First-principles data

SrPb5S6 (#12) / r2SCAN (remark: doubtful) / mean electron effective mass: 0.24 electron masses
Mg3BN3 (#194) / rVV10 (remark: without LO-TO splitting) / highest zone-center phonon frequency: 1790 cm⁻¹
Hf2TiTe3H6 (Cm) / r2SCAN / lowest optical phonon at the zone centre (negative if imaginary): -88.06 cm⁻¹
Zr3NbAl2C2 (#156) / revTPSS / density of states within about 0.2 eV of the Fermi level: 0.375 states/eV per atom
Y6CN2O3 (#12) / PBEsol / bulk modulus: 159 GPa
B2 RuAl (#221), -4.5% [111] uniaxial strain, lateral dimensions fixed / PBEsol / resistivity at 300 K: 5.9 μΩ cm [measured: unstrained RuAl (Pm-3m): resistivity = 14.3 μΩ cm (polycrystal, 300 K, van der Pauw)]
CrCo2GaC (#123) / PBEsol / calculated band gap: 0.00 eV
CaMn2P2 (#164), -0.75% axial strain in the [0001] direction / HISS (remark: doubtful) / calculated band gap: 0.54 eV
B2 LuZn (Pm-3m) / r²SCAN+SOC / density of states within about 0.2 eV of the Fermi level: 0.655 states/eV per atom / mean Fermi velocity: 5.073 10⁵ m/s
Sc2InAlN4 (#99), biaxial ε∥ = +0.75%, (001) plane / TPSSh / calculated band gap: 1.00 eV
Ba2Sr2Zn (#123) / r2SCAN / resistivity at 300 K: 102.6 μΩ cm
Cu2SnSiO6 (#25), with the lattice vectors of Cu2SnGeO6 / PBEsol / largest spin moment on one atom: 0.679 μB